{"compound": "ruthenium arsenide (RuAs₄)", "space_group": "No. 2", "method": "HSE06", "theoretical band gap [eV]": 1.2}
{"compound": "tantalum niobium titanium nitride (TaNb₂Ti₂N₅)", "space_group": "No. 156", "system": "on the lattice of TaNb2V2N5", "method": "HISS", "theoretical band gap [eV]": 0.0}
{"compound": "Na2HfI6", "space_group": "R-3", "method": "GW (G0W0@PBEsol)", "theoretical band gap [eV]": 3.8}
{"compound": "intermetallic BaLa₃Al₈", "space_group": "No. 156", "method": "HSE06", "theoretical band gap [eV]": 0.0}
{"compound": "Al3NAs2", "space_group": "I-4m2", "system": "at 4 GPa", "method": "HSE06", "theoretical band gap [eV]": 1.1}
{"compound": "molybdenum vanadium nitride (MoVN)", "space_group": "No. 156", "method": "r²SCAN+SOC", "theoretical band gap [eV]": 0.0}
{"compound": "In₂Ga₂P₃As", "space_group": "No. 35", "method": "M06-SX", "theoretical band gap [eV]": 1.6}
{"compound": "chalcopyrite MgSiN₂", "method": "PBEsol", "theoretical band gap [eV]": 3.4, "lab value": "MgSiN2 (wurtzite-type superstructure, orthorhombic, Pna21): band gap 5.6 eV (powder, X-ray absorption and emission spectroscopy)"}
{"compound": "B1 CaO", "system": "-2% biaxial strain in the (111) plane", "method": "HSE06", "theoretical band gap [eV]": 5.2, "lab value": "unstrained CaO (Fm-3m): band gap 7.0 eV"}
{"compound": "magnesium cadmium tungsten nitride (MgCd₂WN₄)", "space_group": "No. 121", "system": "on the lattice of MgZn2WN4", "method": "M11", "theoretical band gap [eV]": 8.6}
{"compound": "intermetallic Ta₂W₂Cu", "space_group": "No. 12", "system": "on the lattice of Ta2W2Mo", "method": "HSE03+SOC", "theoretical band gap [eV]": 0.0}
{"compound": "wurtzite MgTe", "space_group": "No. 186", "system": "-3% uniaxial strain along [11-20], other dimensions held", "method": "HSE06", "theoretical band gap [eV]": 3.3, "lab value": "unstrained MgTe (β, wurtzite, P63mc): band gap 3.49 eV (direct)"}
{"compound": "InGaAl₄N₂As₄", "space_group": "No. 8", "method": "HISS", "theoretical band gap [eV]": 0.0}
{"compound": "calcium platinum oxide (CaPtO₃)", "space_group": "No. 63", "method": "r²SCANh", "theoretical band gap [eV]": 2.6}
{"compound": "α-Ti", "system": "+3% shear strain between [11-20] and [1-100]", "method": "HSE06", "theoretical band gap [eV]": 0.0, "lab value": "unstrained Ti (P63/mmc): band gap 0 eV (a metal, no gap)"}
{"compound": "sodium bismuth tantalum oxide (NaBi₂TaO₆)", "space_group": "No. 146", "system": "+3% biaxial strain in the (10-10) plane, other dimensions held", "method": "r²SCAN", "theoretical band gap [eV]": 3.5}